DFT results

At the DFT (LDA) level, Cs2Te3 (Cmc21) shows a volume of 40.1 Å^3/atom.
At the DFT-PBE level, GeSi$_4$C$_5$ (Cm) shows a volume of 10.9 Å^3/atom.
At the PET-OMAD-S (machine-learned potential) level, Ta$_4$AlSiC$_2$ (Pm) (at a pressure of 20 GPa) shows a volume of 12.6 Å^3/atom.
At the PET-OMat-S (machine-learned potential) level, KCoO$_2$ (Cmme) ((110) biaxial strain, ε = +2%) shows a volume of 15.4 Å^3/atom. Experimentally, unstrained KCoO2 (P4/nmm) has a volume of 14.36 Å³/atom (diffraction).
According to MACE-MPA-0+D3(BJ) (machine-learned potential), PbSiN$_2$ (P3m1) ((0001) biaxial strain, ε = +1%) has a volume of 16.1 Å^3/atom.
At the PBE+D4 level, HgTe (mercury telluride) (P3$_2$21) shows a volume of 30.3 Å^3/atom. Experimentally, HgTe (F-43m) has a volume of 33.50 Å³/atom (diffraction).
According to DFT-PBE, TaNb$_2$C$_3$ (Immm) has a volume of 11.3 Å^3/atom.
At the r²SCAN+D3(BJ) level, In2Ga3N2As3 (Imm2) (-1% uniaxial strain along [100]) shows a volume of 19.2 Å^3/atom.
According to AM05, Al$_4$As$_3$P (P3m1) has a volume of 22.4 Å^3/atom.
According to DFT-PBE, InPS$_2$ (P$\bar{6}$m2) has a volume of 21.1 Å^3/atom.
At the DFT-PBE level, Zr4V4W3Re (C2/m) (-2% uniaxial strain along [100]) shows a volume of 17.4 Å^3/atom.
At the DFT-r2SCAN level, MgZn$_4$S$_5$ (I$\bar{4}$) shows a volume of 20.2 Å^3/atom.
At the DFT-PBEsol level, CaRuO3 (Cmcm) shows a volume of 10.9 Å^3/atom. In the lab, CaRuO3 (Pnma) shows a volume of 11.29 Å³/atom (diffraction).
According to DFT-PBEsol, HfZr3O8 (P-4m2) (+2% uniaxial strain along [110]) has a volume of 11.2 Å^3/atom.
At the PBE+D3(BJ) level, W$_2$SSe$_3$ (C2/m) ((100) biaxial strain, ε = +3%) shows a volume of 20.2 Å^3/atom.
According to DFT-r2SCAN, WMoO$_6$ (Amm2) ((001) biaxial strain, ε = -2%) has a volume of 13.8 Å^3/atom.
At the PET-MAD-S 1.6 (machine-learned potential) level, Cd$_2$SSe (Pmn2$_1$) shows a volume of 27.0 Å^3/atom.
According to DFT-PBEsol, Sr$_2$PbSnO$_6$ (I4/m) has a volume of 13.9 Å^3/atom.
According to DFT-PBEsol, Cd$_6$ZnS$_7$ (Cm) has a volume of 23.9 Å^3/atom.
According to revPBE, cubic hafnia has a volume of 11.1 Å^3/atom. Experiment gives it a volume of 11.15 Å³/atom (diffraction).
At the DFT-PBE level, SrCo$_2$As$_2$ (I4/mmm) shows a volume of 18.6 Å^3/atom.
At the DFT-PBEsol level, LaLuAl$_2$O$_6$ (R32) (-1% [0001] uniaxial strain) shows a volume of 10.3 Å^3/atom.
At the MACE-MPA-0 (machine-learned potential) level, AuCu2Sn3 (Cm) (-0.75% biaxial strain in the (001) plane) shows a volume of 20.8 Å^3/atom.
According to EAM (force field), WAl (P4/mmm) (remark: doubtful: it relaxed to a cell whose proportions differ from the given one's by over 8%) has a volume of 17.4 Å^3/atom.